First-principles data

compound & space group & system & functional & result & experiment \\
\hline
marcasite-type CuSe2 & - & - & GGA-PBE & energy of formation -0.09 eV/atom & formation enthalpy -43.1 kJ/mol, or -0.1489 eV/atom (powder, 298.15 K, calorimetry) \\
YGeCl5 & No. 11 & (001) face & r2SCAN+rVV10 & semilocal ionisation energy 6.55 eV; semilocal electron affinity 2.31 eV & - \\
Al3InN4 & No. 6 & - & r²SCAN & energy of formation -1.18 eV/atom & - \\
Bi2ZnRa2 & No. 72 & - & r2SCAN+rVV10 & energy of the cheapest swap of two unlike atoms 3.18 eV & - \\
Rh2LaCaSi2 & No. 129 & - & r2SCAN+rVV10 & volume 20.1 Å³/atom & - \\
SnNiCe & No. 62 & - & the free ion's multiplets & free f ion's effective moment at 300 K 2.6 μB & - \\
BiHg2F7 & Cm & - & r²SCAN & energy of formation -1.96 eV/atom & - \\
TiMgBi2O6 & No. 107 & - & G0W0@r2SCAN & calculated band gap by G0W0 2.68 eV & - \\